DFT results

| compound | space group | case | method | remark | top zone-centre optical mode [1/cm] | experiment |
|---|---|---|---|---|---|---|
| CoNiAl2 | P4mm, no. 99 | - | MACE-MPA-0 (machine-learned potential) | without LO-TO splitting | 314 | - |
| Sc2AlBi3 | P-6m2 | - | SevenNet-l3i5 (machine-learned potential) | without LO-TO splitting | 183 | - |
| ordered ZrS0.5Se1.5 | P-3m1, no. 164 | - | GFN1-xTB (tight binding) | doubtful: it relaxed to a cell whose proportions differ from the given one's by over 8%; without LO-TO splitting | 285 | - |
| vacancy-ordered double perovskite Cs2TeCl6 | - | -1% isotropic strain within the (001) plane | DFT-PBEsol | without LO-TO splitting | 279 | unstrained Cs2TeCl6 (Fm-3m): highest zone-centre phonon 289 cm⁻¹ (single crystal, Raman) |
| NbP | I41md, no. 109 | 6 GPa | DFT-PBEsol | without LO-TO splitting | 405 | NbP (non-centrosymmetric body-centred tetragonal (NbAs type), I41md) at ambient pressure: highest zone-centre phonon 389.2 cm⁻¹ (single crystal, 300 K, polarized micro-Raman) |
| TiGe2TaO6 | P4/mmm, no. 123 | - | MACE-MPA-0 (machine-learned potential) | without LO-TO splitting | 739 | - |
| hexagonal diamond Sn | P63/mmc, no. 194 | under biaxial strain of -3% in the (11-20) plane, other dimensions fixed | PET-OMat-S (machine-learned potential) | without LO-TO splitting | 196 | unstrained Sn (β-Sn, I41/amd): highest zone-centre phonon 132.5 cm⁻¹ (Γ5 mode, neutron scattering) |
| LuCuNCl | P3m1 | - | DFT-PBE | without LO-TO splitting | 610 | - |
| ordered Cd0.25Hg0.25Zn0.5S | P3m1, no. 156 | +2% isotropic strain within the (10-10) plane | SevenNet-l3i5+D3(BJ) (machine-learned potential) | without LO-TO splitting | 317 | - |
| NaCrWS4 | P2/m | - | MACE-MPA-0 (machine-learned potential) | without LO-TO splitting | 349 | - |
| wurtzite MgO | P63mc | +0.8% uniaxial strain along [11-20] | DFT-PBEsol | without LO-TO splitting | 527 | unstrained MgO (rocksalt, Fm-3m): highest zone-centre phonon 401 cm⁻¹ (powder, IR absorption) |
| NaO4I | I41/a, no. 88 | - | DFT (LDA) | without LO-TO splitting | 825 | highest zone-centre phonon 847.3 cm⁻¹ (powder, 293 K, Raman) |